Simulation summary

Crystal, Symmetry, System, Method, Volume [Å³/atom], lab value
CoCr₂O₄, "F4̄3m, No. 216", -1.5% biaxial strain in the (111) plane, PET-OMat-S (machine-learned potential), 11, unstrained CoCr2O4 (Fd-3m): volume = 10.34 Å³/atom (diffraction)
NiSi, P4/mmm, -, GGA-PBEsol, 11, NiSi (Pnma): volume = 12.09 Å³/atom (diffraction)